crystal & space group & case & method & remark & result & experiment \\
\hline
HfNbN2 & P-6m2 & - & optB88-vdW & - & density of states within about 0.2 eV of the Fermi level 0.348 states/eV per atom; mean Fermi velocity 4.507 10⁵ m/s & - \\
ZrTaSiN & R3m & - & LDA & - & density of states within about 0.2 eV of the Fermi level 0.408 states/eV per atom; mean Fermi velocity 4.255 10⁵ m/s & - \\
Be3Cu & C2/m & under biaxial strain of -3% in the (010) plane, other dimensions fixed & LDA & - & density of states within about 0.2 eV of the Fermi level 0.144 states/eV per atom; energy relative to the unstrained cell 17.03 meV/atom; mean in-plane stress, positive in tension -11.41 GPa & - \\
RhNi & R-3m & - & GGA-PBEsol & - & density of states within about 0.2 eV of the Fermi level 1.667 states/eV per atom; mean Fermi velocity 3.239 10⁵ m/s; spin polarisation near the Fermi level -24.05 %; largest spin moment on one atom 0.769 μB & - \\
PbVCSn & Pmm2 & - & PBE+D3(BJ) & - & density of states within about 0.2 eV of the Fermi level 0.668 states/eV per atom & - \\
TiMoN2 & P-3m1 & on the lattice of ZrMoN2 & GGA-PBE & doubtful & density of states within about 0.2 eV of the Fermi level 0.338 states/eV per atom & - \\
Mg5In & P-62m & - & GGA-PBE & doubtful & density of states within about 0.2 eV of the Fermi level 0.447 states/eV per atom & - \\
VNbCN & P4/mmm & -1.2% isotropic strain within the (001) plane & GGA-PBEsol & - & density of states within about 0.2 eV of the Fermi level 0.516 states/eV per atom; mean Fermi velocity 5.492 10⁵ m/s; energy relative to the unstrained cell 7.577 meV/atom; mean in-plane stress, positive in tension -10.66 GPa & - \\
NbS2 & - & two-dimensional crystal & GFN1-xTB (tight binding) & - & density of states within about 0.2 eV of the Fermi level 1.476 states/eV per atom; mean in-plane Young's modulus of the sheet 48.34 N/m & - \\
VNbO4 & P-4m2 & - & r²SCAN & - & density of states within about 0.2 eV of the Fermi level 0.070 states/eV per atom; spin polarisation near the Fermi level 71.92 %; largest spin moment on one atom 1.812 μB & - \\
ordered Cd0.5Hg0.5Se & P4/mmm & relaxed from P4/mmm & PBE+D3(BJ) & - & density of states within about 0.2 eV of the Fermi level 0.346 states/eV per atom; mean Fermi velocity 5.708 10⁵ m/s & - \\
CaGe2 & P6/mmm & - & LDA & - & density of states within about 0.2 eV of the Fermi level 0.381 states/eV per atom; mean Fermi velocity 7.827 10⁵ m/s & - \\
Ni & Fm-3m & - & GGA-PBEsol & - & density of states within about 0.2 eV of the Fermi level 1.717 states/eV per atom; mean Fermi velocity 2.781 10⁵ m/s; spin polarisation near the Fermi level -79.17 %; largest spin moment on one atom 0.656 μB & ordered moment 0.6 μB (for Ni, reduced to saturation at 0 K) \\
TaNbN2 & P-6m2 & +4.5% uniaxial strain along [11-20], other dimensions held & LDA & - & density of states within about 0.2 eV of the Fermi level 0.081 states/eV per atom; uniaxial stress, positive in tension 25.74 GPa & - \\
AgInSn2 & P-6m2 & -1% uniaxial strain parallel to [11-20] & GGA-PBEsol & doubtful & density of states within about 0.2 eV of the Fermi level 0.435 states/eV per atom; energy relative to the unstrained cell 0.142 meV/atom & - \\
AsGaN2 & P3m1 & at the lattice parameters of InGaN2 & LDA & - & density of states within about 0.2 eV of the Fermi level 0.155 states/eV per atom; mean Fermi velocity 5.373 10⁵ m/s & - \\
ZrTa2Si6 & C222 & - & GGA-PBE & - & density of states within about 0.2 eV of the Fermi level 0.215 states/eV per atom & - \\
PbHf3C3Sn & P3m1 & external pressure of 6 GPa & LAK & - & density of states within about 0.2 eV of the Fermi level 0.179 states/eV per atom & - \\
TaTiB2 & R-3m & - & GGA-PBE & - & density of states within about 0.2 eV of the Fermi level 0.370 states/eV per atom; mean Fermi velocity 6.512 10⁵ m/s & - \\
MnFeNi6 & P4/mmm & +2% uniaxial strain parallel to [001] & LDA & - & density of states within about 0.2 eV of the Fermi level 0.918 states/eV per atom; spin polarisation near the Fermi level -12.48 %; largest spin moment on one atom 2.961 μB; energy relative to the unstrained cell 2.479 meV/atom; uniaxial stress, positive in tension 3.925 GPa & - \\
calcite-type VBO3 & R-3c & +2.4% biaxial strain in the (0001) plane, other dimensions held & GGA-PBEsol & - & density of states within about 0.2 eV of the Fermi level 0.465 states/eV per atom; spin polarisation near the Fermi level 100 %; largest spin moment on one atom 1.601 μB; mean in-plane stress, positive in tension 12.27 GPa & - \\
B2 TiNi & Pm-3m & - & TPSS & - & density of states within about 0.2 eV of the Fermi level 1.383 states/eV per atom; mean Fermi velocity 3.432 10⁵ m/s & - \\
Cd2AsI & P-6m2 & external pressure of 2 GPa & revPBE & - & density of states within about 0.2 eV of the Fermi level 0.221 states/eV per atom; mean Fermi velocity 4.996 10⁵ m/s & - \\
NdS & Fm-3m & -1% isotropic strain within the (001) plane & GGA-PBEsol & - & density of states within about 0.2 eV of the Fermi level 7.116 states/eV per atom; mean Fermi velocity 0.387 10⁵ m/s; spin polarisation near the Fermi level 96.11 %; largest spin moment on one atom 3.411 μB & - \\